When InS (space group P-6m2) (-1.5% biaxial strain in the (0001) plane) is calculated with r2SCAN+rVV10, the theoretical direct band gap is 1.427 eV. Experimentally, unstrained InS (orthorhombic, Pnnm) has a smallest direct gap of 2.58 eV (single crystal, 10 K, optical absorption).

When yttrium scandium nitride (YSc5N6) (space group Pmmm, #47) (+1.6% biaxial (001) strain at constant perpendicular cell length) is calculated with DFT-r2SCAN, the average nearest-neighbor distance ⟨d_NN⟩ is 2.282 angstrom, the minimum first-shell distance around Y is 2.332 angstrom and the distance from Y to its farthest first-shell neighbor is 2.384 angstrom.

When lead cadmium selenide (PbCd2Se3) (space group Imm2, #44) is calculated with DFT-PBE, the V/N is 33.5 Å³ per atom.

We ran DFT (LDA) on GeSiN2O (space group Cc) (+1% biaxial strain in the (100) plane) and found that its electron band mass is 0.47 m₀.

We ran DFT (LDA) on sodium copper oxide (NaCuO) (space group I4/mmm, #139) (+2% (001) biaxial strain) and found that its electron band mass is 0.58 m₀.

When lithium vanadium selenide (Li2VSe2) (space group P-4m2, #115) is calculated with HSEsol, the largest on-site spin moment is 2.602 μ_B.

We ran B3LYP on rocksalt KBr (space group Fm-3m, #225) (at p = 1 GPa) and found that its theoretical band gap E_g is 6.06 eV. Experimentally, KBr (Fm-3m) at ambient pressure has a band gap of 7.4 eV.

When Pd3CoSe2Te2 (space group P3m1, #156) (+1.2% (0001) biaxial strain) is calculated with DFT-PBE, the strain energy per atom is 2.172 meV/atom and the mean in-plane stress (negative in compression) is 1.531 GPa.